Simulation summary

AgInPbS3 (Cm) | HISS+SOC | calculated bandgap 2.5 eV
tetragonal S2Si | r2SCAN+D3(BJ) (remark: without LO-TO splitting) | highest optical phonon frequency at Γ 553 cm^-1 [expt.: S2Si (bulk chain structure of edge-sharing tetrahedra, Ibam): highest zone-centre phonon 630 cm⁻¹ (Raman)]
B1 InN, ε_[110] = -1.5%, uniaxial | HSE06 hybrid DFT | calculated bandgap 1.0 eV [expt.: unstrained InN (P63mc): band gap 0.71 eV (10 K)]
In2PbSn (I-4m2), ε_[010] = +2%, uniaxial | DFT (PBEsol) (remark: without LO-TO splitting) | highest optical phonon frequency at Γ 104 cm^-1
CSi13 (I-4m2) | r2SCAN meta-GGA (remark: doubtful: the gap is so narrow that the bands may be crossed or inverted) | calculated bandgap 0.0 eV
ordered Mg0.75Cd0.25S (P-43m), uniaxial ε_[001] = -2.25%, ε⊥ = 0 | DFT-LDA | calculated smallest direct gap 2.495 eV
BaSb2SnZn (Cmc21) | AM05 (remark: doubtful: it includes the strain energy of another functional's geometry) | E_form -0.4 eV/atom
Ca4Nb2O9 (P63/m) | HSE06 hybrid DFT | calculated bandgap 5.6 eV